DFT results

Sc3RhAu2 (space group P4/mmm), (1 0 1) surface plane, t_film = 9.4 Å by HSE12s+SOC -> calculated band gap 0.00 eV
MgMnCo3O8 (space group C2), neutral He interstitial, 26-atom cell by PBEsol0 -> calculated gap between filled and empty levels 2.891 eV, net spin moment of the cell 8 μB, largest spin moment on one atom 2.984 μB
HfTaNbWSi2 (space group Cm) by PET-OMAD-S (machine-learned potential) -> volume 16.0 Å³/atom
LaYCu4Si4 (space group Cmmm) by HSE12s -> transverse speed of sound in a polycrystal 3.613 km/s, elastic Debye temperature 466.6 K
Hf5Te4 (space group I4/m) by AM05 -> density of states within about 0.4 eV of the Fermi level 0.575 states/eV per atom
Ni2Cu2Al3 (space group R3m), (11-20) surface plane, t_film = 5.4 Å by hybrid DFT (HSE06) (remark: doubtful: it includes the strain energy of another functional's geometry) -> surface energy 1.37 J/m2
Hf3Au4 (space group I4/mmm) by OFR2 -> density of states within about 0.4 eV of the Fermi level 0.429 states/eV per atom
L21 NbCo2Al, (1 1 0) surface plane, t_film = 4.2 Å by hybrid DFT (HSE06) -> calculated band gap 0.00 eV
ordered RbO2I0.5Cl0.5 (space group C2/m) by hybrid DFT (HSE06) -> energy of mixing from RbO2Cl and RbO2I in the Cmcm structure 15.69 meV/atom
Zr3GeO (space group Cmcm), (110) surface, 10.1 Å film by r2SCAN+D3(BJ) -> density of states within about 0.2 eV of the Fermi level 0.669 states/eV per atom
PdNi6 (space group R-3m), (11-20) surface, 3.8 Å film by DFT-PBEsol -> net moment 0.70 μB/atom
TiRh8 (space group I4/mmm) by MS-PBEl -> density of states within about 0.4 eV of the Fermi level 1.178 states/eV per atom
KMgBi (space group P4/nmm), neutral Ar in an interstitial position (Ar_i), 24-atom host supercell, chemical potentials taken from the elemental phases by MACE-MPA-0 (machine-learned potential) -> defect formation energy 0.53 eV
ordered Hf0.5Zr0.5CoNiZn (space group P-4m2) by PET-OMat-S (machine-learned potential) -> volume 13.9 Å³/atom
Ta2NbP3 (space group R32) by PET-OMAD-S (machine-learned potential) -> bulk modulus 191 GPa
KCaAs (space group P4/nmm), (1 0 0) surface plane, t_film = 10.1 Å by DFT (LDA) -> electron affinity 2.58 eV
CoAl2TeO8 (space group Cmmm), (0 1 0) surface plane, t_film = 9.5 Å by DFT-PBEsol -> surface energy 0.67 J/m2
Zr2AgIn (space group I4/mmm), neutral In vacancy (V_In), 32-atom host supercell, chemical potentials taken from the elemental phases by PET-OMat-S (machine-learned potential) -> defect formation energy 2.44 eV
CaCo3B2 (space group P6/mmm), neutral B vacancy, 36-atom cell by DFT (r2SCAN) -> density of states within about 0.4 eV of the Fermi level 0.497 states/eV per atom
rosiaite (lead metaantimonate) by SCAN -> volume 14.6 Å³/atom; vs lab value: volume = 14.54 Å³/atom (diffraction)
GaSBr (space group Pmn21), sheet, 1 layer by TASK -> electron affinity 3.43 eV
Ag3Te (space group Pm-3m) by DFT (r2SCAN) (remark: doubtful) -> density of states within about 0.4 eV of the Fermi level 0.210 states/eV per atom
VNi7 (space group Fm-3m) by DFT (LDA) -> density of states within about 0.4 eV of the Fermi level 1.514 states/eV per atom, spin polarisation near the Fermi level -11.69 %, largest spin moment on one atom 0.381 μB
TaPd2Zn (space group P4/mmm), (1 1 0) surface plane, t_film = 4.0 Å by hybrid DFT (HSE06) -> calculated band gap 0.00 eV